First-principles data

With r2SCAN, we obtain for tetragonal Ba2VO4 (space group I4/mmm, no. 139) a volume of 15.2 Å³ per atom.
With optPBE-vdW, we obtain for monoclinic Cd2Sn2AsBiSb2 (space group C2, no. 5) a volume of 35.6 Å³ per atom.
With r2SCAN, we obtain for Ti2NbSn (space group Cmcm) a volume of 18.0 Å³ per atom.
Measurements on Li2PtAl (F-43m) find a volume of 13.47 Å³/atom (diffraction). With PET-OMat-S (machine-learned potential), we obtain for cubic Li2PtAl (space group F-43m, no. 216) a volume of 13.8 Å³ per atom.
Calculations on rhombohedral In2Al2NSb3 (space group R3m, no. 160) with r2SCAN yield a volume of 27.0 Å³ per atom.
Calculations on tetragonal MoInZn2 (space group P4/mmm, no. 123) with WC yield a volume of 16.9 Å³ per atom.
With PBEsol, we obtain for triclinic Sn3Pb5O12 (space group P1, no. 1) (biaxially strained by -0.5% in the (001) plane) a volume of 14.6 Å³ per atom.
In experiments on WAlO4 (C2/m), the volume is 9.78 Å³/atom (diffraction). With PET-OMat-S (machine-learned potential), we obtain for WAlO4 (space group Cmmm) (remark: doubtful: it relaxed to a cell whose proportions differ from the given one's by over 8%) a volume of 10.6 Å³ per atom.
Calculations on tetragonal ScNb2Si (space group P4/mmm, no. 123) with r2SCAN yield a volume of 17.4 Å³ per atom.
Calculations on MgRuPdIn (space group F-43m) (-0.8% biaxial strain in the (111) plane) with HSE06 yield a volume of 15.7 Å³ per atom.
Calculations on HfPdNiAl (space group P63mc) with SOGGA yield a volume of 15.2 Å³ per atom.
With PET-MAD-S 1.6 (machine-learned potential), we obtain for hexagonal Cd2ZnS3 (space group P6_3mc, no. 186) a volume of 23.4 Å³ per atom.
As measured, CaMnSi2O6 (C2/c) has a volume of 11.48 Å³/atom (diffraction). With HSE06, we obtain for CaMnSi2O6 (space group R-3) a volume of 12.8 Å³ per atom.
Calculations on tetragonal Na2SrSbF (space group P4/mmm, no. 123) with PBEsol yield a volume of 23.0 Å³ per atom.
Calculations on trigonal Li2SrO2 (space group P-3m1, no. 164) with PBEsol yield a volume of 11.8 Å³ per atom.
With PET-OMAD-S (machine-learned potential), we obtain for monoclinic ordered In0.25Al0.5Ga0.25As0.5Sb0.5 (space group Pm, no. 6) (biaxially strained by -1.5% in the (010) plane) a volume of 26.6 Å³ per atom.
Calculations on In4AlP4As (space group I-4m2) (at 1 GPa) with HSE06 yield a volume of 24.7 Å³ per atom.
Experiment gives Zr3Al (Pm-3m) a volume of 21.18 Å³/atom (diffraction). With PBEsol, we obtain for orthorhombic Zr3Al (space group Pmmn, no. 59) a volume of 20.5 Å³ per atom.
With LDA, we obtain for FeSi (space group Pm-3m) (-1% biaxial strain in the (110) plane) a volume of 9.9 Å³ per atom.
Calculations on orthorhombic GaAl2BAs4 (space group Pmm2, no. 25) with PBEsol yield a volume of 20.2 Å³ per atom.
With MACE-MPA-0 (machine-learned potential), we obtain for cubic V6AlSb (space group Pm-3, no. 200) a volume of 14.6 Å³ per atom.
With WC, we obtain for cubic LiMgHgAs (space group F-43m, no. 216) a volume of 18.6 Å³ per atom.
Calculations on FrRbSe3S (space group Cm) with SG4 yield a volume of 32.5 Å³ per atom.
Calculations on orthorhombic Sn4PbS2Se3 (space group Imm2, no. 44) (at 2 gigapascals) with HISS yield a volume of 25.7 Å³ per atom.